{"formula": "3R-CaGe₂", "xc": "PBEsol", "remark": "without LO-TO splitting", "ω_max(Γ) [1/cm]": 226}
{"formula": "B2 CaCd", "sg": "#221", "xc": "PET-OMAD-S (machine-learned potential)", "remark": "without LO-TO splitting", "ω_max(Γ) [1/cm]": 151}
{"formula": "Hf₂ZrCN₂", "sg": "#156", "xc": "PBEsol", "bulk modulus [GPa]": 263}
{"formula": "wurtzite GaN", "sg": "P63mc", "case": "-3% biaxial strain in the (0001) plane, other dimensions held", "xc": "Tersoff (force field)", "energy relative to the unstrained structure [meV atom⁻¹]": 34.39, "half-trace of the in-plane stress tensor (compression negative) [GPa]": -17.21}
{"formula": "CsCl-type YTl", "sg": "#221", "xc": "r2SCAN+rVV10", "average DOS within approximately ±0.2 eV of the Fermi level [states/eV per atom]": 0.643, "average vF [10⁵ m/s]": 4.359}
{"formula": "zinc-blende BeS", "case": "at 6 GPa", "xc": "LDA", "hole effective mass (harmonic mean over directions) [m₀]": 0.438}
{"formula": "GaAl₂N₃", "sg": "#139", "case": "+3% uniaxial strain along [100]", "xc": "rev-vdW-DF2", "effective mass of electrons [m₀]": 0.35}
{"formula": "KZnP", "sg": "#194", "xc": "HSE06", "calculated lowest direct band-gap energy E_dir [eV]": 1.741}
{"formula": "AlB2-type YB₂", "case": "+1.5% biaxial strain in the (10-10) plane, other dimensions held", "xc": "PBEsol", "lowest ω_opt(Γ) (< 0 if imaginary) [1/cm]": 338.8, "dimensionless electron–phonon coupling λel-ph": 0.394, "electronic mean free path at room temperature [nm]": 9.267}
{"formula": "Sc₂InN₃", "sg": "#139", "case": "+1.5% biaxial strain in the (001) plane", "xc": "r2SCAN+rVV10", "effective mass of electrons [m₀]": 0.35}
{"formula": "ordered Na₀.₅Li₀.₅NbO₃", "sg": "#146", "xc": "PET-OMAD-S (machine-learned potential)", "bulk modulus [GPa]": 80}
{"formula": "Li₅Mg₃", "sg": "#65", "xc": "PET-OMAD-S (machine-learned potential)", "GH [GPa]": 11.67, "VRH-averaged elastic modulus E [GPa]": 29.71, "ω_max(Γ) of the simulation cell [1/cm]": 331.9, "ν (Hill average)": 0.273, "longitudinal sound velocity vl (polycrystalline) [km s⁻¹]": 5.768, "polycrystalline transverse sound velocity [km s⁻¹]": 3.224}
{"formula": "ordered AlP₀.₅As₀.₅", "sg": "#156", "case": "-1.2% biaxial strain in the (11-20) plane", "xc": "PET-OMat-S+D3(BJ) (machine-learned potential)", "cell volume per atom [A^3/atom]": 21.1}
{"formula": "rhombohedral Ni₃S₂", "xc": "PBEsol", "C33 [GPa]": 238.8, "C44 [GPa]": 60.83, "ν (Hill average)": 0.316, "longitudinal sound velocity vl (polycrystalline) [km s⁻¹]": 6.094, "polycrystalline transverse sound velocity [km s⁻¹]": 3.162, "ΘD (elastic) [K]": 449.8}
{"formula": "HfNbC₂", "sg": "#123", "xc": "PBEsol", "C13 [GPa]": 109.2, "C33 [GPa]": 655.9, "C44 [GPa]": 184.1, "Drude plasma energy ħω_p averaged over directions [eV]": 6.103, "ab-plane unscreened plasma frequency [eV]": 5.897, "intraband plasma frequency ωp (E ∥ c) [eV]": 6.495}
{"formula": "AlB2-type TaB2", "sg": "P6/mmm", "case": "at 6 GPa", "xc": "PBEsol", "ΘD (elastic) [K]": 677.9, "expt.": "TaB2 (P6/mmm) at ambient pressure: Debye temperature 452 K (calorimetric, low temperature, acoustic modes only convention, low-temperature heat capacity)"}
{"formula": "ordered Co₂Hf₀.₅Zr₀.₅Si₂", "sg": "#65", "xc": "LDA", "enthalpy of formation [eV atom⁻¹]": -0.88}
{"formula": "AgCuSn", "sg": "#216", "xc": "PBEsol", "bulk modulus [GPa]": 93}
{"formula": "HfNiGe", "sg": "#216", "case": "-3.6% biaxial strain in the (001) plane", "xc": "PBE", "calculated band gap [eV]": 0.45}
{"formula": "zinc-blende GaAs", "xc": "LAK", "calculated lowest direct band-gap energy E_dir [eV]": 1.016, "expt.": "band gap 1.4 eV (cubic, 298 K)"}
{"formula": "diamond cubic Si", "case": "at 6 GPa", "xc": "spline MEAM (force field)", "cell volume per atom [A^3/atom]": 18.5, "expt.": "Si (Fd-3m) at ambient pressure: volume 20.02 Å³/atom (diffraction)"}
{"formula": "HfSiC2", "sg": "R3m", "xc": "GLLB-SC", "calculated band gap [eV]": 2.42}
{"formula": "CaC₂", "sg": "#139", "xc": "PBEsol", "cell parameter a [angstrom]": 3.818, "unit cell dimension c [angstrom]": 6.335, "density ρ [g/cm3]": 2.305, "nearest-neighbor distance averaged over all atoms [angstrom]": 1.687, "minimum first-shell distance around Ca [angstrom]": 2.536, "longest Ca–X distance (X = first-shell neighbor) [angstrom]": 2.772, "expt.": "a = 3.89, c = 6.38 Å, density 2.22 g/cm³ (tetragonal, 298 K)"}
{"formula": "Ga₃BP₄", "sg": "#215", "xc": "PBE", "hole effective mass (harmonic mean over directions) [m₀]": 0.301, "GH [GPa]": 60.52, "VRH-averaged elastic modulus E [GPa]": 149.3, "ω_max(Γ) of the simulation cell [1/cm]": 563.0, "excess enthalpy over a mechanical mixture of F4̄3m BP and F4̄3m GaP [meV atom⁻¹]": 144.3, "ν (Hill average)": 0.233}
{"formula": "V", "sg": "Im-3m", "xc": "PET-OMAD-S (machine-learned potential)", "C11 [GPa]": 214.2, "C12 [GPa]": 136.2, "C44 [GPa]": -5.29, "expt.": "C11 229 GPa (single crystal, 300 K), C12 119 GPa (single crystal, 300 K), C44 43.2 GPa (cubic, single crystal, 300 K)"}
{"formula": "NbIr3", "sg": "Pm-3m", "xc": "PBEsol", "C44 [GPa]": 269.3, "ν (Hill average)": 0.235, "longitudinal sound velocity vl (polycrystalline) [km s⁻¹]": 5.815, "polycrystalline transverse sound velocity [km s⁻¹]": 3.421, "ΘD (elastic) [K]": 461.8}
{"formula": "CoNiAl₂", "sg": "#123", "xc": "LDA", "magnetic moment [Bohr magnetons per atom]": 0.00}
{"formula": "SnB₃", "sg": "#166", "xc": "PBEsol", "remark": "without LO-TO splitting", "ω_max(Γ) [1/cm]": 795}
{"formula": "In₂AlP₂Sb", "sg": "#119", "xc": "r²SCAN", "density ρ [g/cm3]": 4.596, "nearest-neighbor distance averaged over all atoms [angstrom]": 2.535, "cell parameter a [angstrom]": 4.223, "unit cell dimension c [angstrom]": 17.84, "mean P-site bond distance (CN = 4) [angstrom]": 2.504}
{"formula": "ordered Mg₀.₅Zn₀.₅O", "sg": "#160", "case": "+2.25% uniaxial strain along [11-20]", "xc": "PBEsol", "bulk modulus [GPa]": 129}
{"formula": "B2 ZrRu", "sg": "#221", "case": "+3% biaxial strain in the (001) plane, other dimensions held", "xc": "WC", "calculated band gap [eV]": 0.00}
{"formula": "Zr", "sg": "Fm-3m", "xc": "PBEsol", "cell parameter a [angstrom]": 4.466, "density ρ [g/cm3]": 6.801, "nearest-neighbor distance averaged over all atoms [angstrom]": 3.158, "Zr–neighbour distance averaged over the 12 closest atoms [angstrom]": 3.158, "expt.": "Zr (hexagonal, P63/mmc): density 6.506 g/cm³ (293 K)"}